Computed values

formula  symmetry  system  method  remark  result  lab value
WMo3S8  Pmm2  under biaxial strain of +1.5% in the (010) plane  GFN1-xTB (tight binding)  doubtful: it relaxed to a cell whose proportions differ from the given one's by over 8%  strain energy 4.816 meV/atom; average in-plane stress (tensile positive) 2.864 GPa  -
CaMn2Sb2  P-3m1  at a pressure of 2 GPa  DFT-PBE  -  ΔV/V0 -4.175 %  -
zinc-blende AlP  F-43m  -  DFT-PBEsol  -  εs 10.5  static permittivity 9.8 (compilation)
AlB3Sb4  Pmm2  -  r2SCAN+D3(BJ)  -  ρ_calc 4.471 g/cm3; ⟨dNN⟩ 2.208 Å; lattice parameter along the a axis 3.858 Å; b 7.685 Å; unit cell dimension c 6.846 Å; average first-shell bond length around the Sb site 2.208 Å  -
Ta2Cl  C2/m  -  SevenNet-l3i5 (machine-learned potential)  without LO-TO splitting  highest optical phonon frequency at Γ 223 1/cm  -
HfZrS4  -  2D slab, uniaxial strain εyy = +3%, y in-plane and ⊥ shortest lattice vector  DFT-PBE  -  ionisation energy 6.43 eV  -
Ga5NP2As2  R3m  -  PET-MAD-S 1.6 (machine-learned potential)  -  compression modulus 83 GPa  -
B2NP  P3m1  -  PET-MAD-S 1.6 (machine-learned potential)  -  GH 162.3 GPa; Hill-averaged Young's modulus 392.5 GPa; second-order elastic constant C11 396.9 GPa; second-order elastic constant C12 135.5 GPa; second-order elastic constant C13 79.79 GPa; second-order elastic constant C33 667.4 GPa  -
Mn2CoNi  P4/mmm  -  PET-OMat-S (machine-learned potential)  -  GH 73.67 GPa; Hill-averaged Young's modulus 192.8 GPa; second-order elastic constant C11 225.9 GPa; second-order elastic constant C12 147.6 GPa; second-order elastic constant C13 132.6 GPa; second-order elastic constant C33 235.3 GPa  -
BaSrZr2O6  P4/mmm  under biaxial strain of -2.4% in the (110) plane  DFT-PBEsol  -  electron effective mass m* 0.47 mₑ  -
PdNiSi2  Pmn21  -  DFT-PBE  -  N(E) within ~0.2 eV of EF 0.308 states/eV per atom  -
TiNbC2  Fd-3m  -  DFT-PBE  -  N(E) within ~0.4 eV of EF 0.323 states/eV per atom  -
Pd3Cu  Cmmm  +1.6% biaxial strain parallel to (001), zero out-of-plane strain  PW91  -  N(E) within ~0.2 eV of EF 1.117 states/eV per atom; average Fermi velocity 3.310 10⁵ m/s  -
CuSe  P4/nmm  -  PBE+D3(BJ)  -  N(E) within ~0.2 eV of EF 0.680 states/eV per atom; energy per atom referenced to the P63/mmc structure 24.06 meV/atom  -
TiVCN  P4/mmm  +3% uniaxial strain along [001], other dimensions held  DFT-PBEsol  -  ⟨dNN⟩ 2.098 Å; minimum first-shell coordination distance d_min of N 2.098 Å; first-shell N bond distance (max.) 2.130 Å  -
CoNiSi4  R-3m  uniaxially strained by -1.5% along [0001]  DFT-PBEsol  -  N(E) within ~0.2 eV of EF 0.177 states/eV per atom; strain energy 2.696 meV/atom; σ_uniaxial (tensile > 0) -4.414 GPa  -